Calculations on KO3Br (R3m, No. 160) with PBEsol yield a volume of 16.6 Å³ per atom. Measurements on it find a volume of 16.95 Å³/atom (diffraction).
With GFN1-xTB (tight binding), we obtain for boron monoarsenide (Fmm2, No. 42) a volume of 17.6 Å³ per atom. As measured, BAs (F-43m) has a volume of 13.63 Å³/atom (diffraction).